Calculated properties

When Li4ICl3 (Pm-3m) is calculated with r2SCAN meta-GGA, the ΔH_f is -1.85 eV atom⁻¹. When tetragonal LaC2 (I4/mmm) (+2.4% biaxial strain in the (001) plane) is calculated with r2SCAN meta-GGA, the resistivity–mean free path product in the basal plane is 16.09 10⁻¹⁶ Ω m², the product of resistivity and electron mean free path along the c direction is 9.807 10⁻¹⁶ Ω m², the strain energy per atom is 12.23 meV atom⁻¹ and the average in-plane stress (tensile positive) is 4.484 GPa. We ran HSE06 hybrid DFT on perovskite MgKF3 ((001) in-plane biaxial strain of +1.6%) and found that its calculated E_gap is 9.34 eV. We ran HSE06@PBE on rock-salt LiCl (Fm-3m, cubic) and found that its calculated E_gap is 7.76 eV. In the lab, it shows a band gap of 9.4 eV (NaCl structure). We ran rSCAN on zinc-blende AlP (F-43m) (at 4 GPa) and found that its direction-averaged hole mass m_h (harmonic mean) is 0.370 mₑ. When CaF2 (Fm-3m) (at 4 GPa) is calculated with PET-OMAD-S (machine-learned potential), the bulk elastic modulus is 108 GPa. As measured, CaF2 (fluorite, Fm-3m) at ambient pressure has a bulk modulus of 86.4 GPa. We ran DFT (PBE) on Pd (Fm-3m, cubic) and found that its V/N is 15.4 Å^3/atom. Experimentally, it has a volume of 14.75 Å³/atom (diffraction). When SrSe (Fm-3m, cubic) (with the lattice vectors of SrS) is calculated with HSE03, the calculated smallest direct gap is 3.170 eV. Experiment gives unstrained SrSe (NaCl type, Fm-3m) a smallest direct gap of 4.47 eV (single crystal, 2 K, direct gap at X point). When K4Mg4Sb3P (I4mm) is calculated with PET-OMAD-S (machine-learned potential), the modulus of rigidity (Hill average) is 14.87 GPa, the Young's modulus (Voigt–Reuss–Hill average) is 36.56 GPa, the ω_max(Γ) of the simulation cell is 291.9 cm⁻¹, the energy relative to the composition-weighted average of KMgSb and KMgP in their P4/nmm forms is 12.4 meV atom⁻¹, the ν_VRH is 0.229 and the longitudinal acoustic velocity (polycrystalline average) is 3.734 km/s. When LiISe3 (P63, hexagonal) is calculated with DFT (PBEsol) (remark: without LO-TO splitting), the highest-frequency Γ mode without LO–TO splitting is 456 cm⁻¹. We ran DFT (PBEsol) on CaMg2Bi2 (P-3m1) and found that its direction-averaged hole mass m_h (harmonic mean) is 0.092 mₑ. As measured, it has a hole mass of 0.46 m_e (single crystal, density-of-states mass from room-temperature Seebeck and Hall data). We ran GW (G0W0 from PBE) on ordered Sn0.25Si0.75 (P-4m2, tetragonal) ((001) in-plane biaxial strain of +1.5%) and found that its calculated E_gap is 0.81 eV. When TaHfC (P3m1, trigonal) is calculated with PET-MAD-S 1.6 (machine-learned potential), the frequency of the lowest Γ-point optical mode (negative values denote imaginary frequencies) is 124.5 cm⁻¹. We ran DFT (PBEsol) on SrAlGe (P-6m2) and found that its V/N is 24.7 Å^3/atom. We ran RPBE on ZnO (F-43m, cubic) (under 15 GPa pressure) and found that its m_e* is 0.14 mₑ. In the lab, ZnO (hexagonal (C6v), P63mc) at ambient pressure shows an electron mass of 0.28 m_e (single crystal). We ran DFT (PBEsol) on rock-salt BaTe (Fm-3m, cubic) (under 3 GPa pressure) and found that its V/N is 38.8 Å^3/atom. In the lab, BaTe (Fm-3m) at ambient pressure shows a volume of 42.62 Å³/atom (diffraction).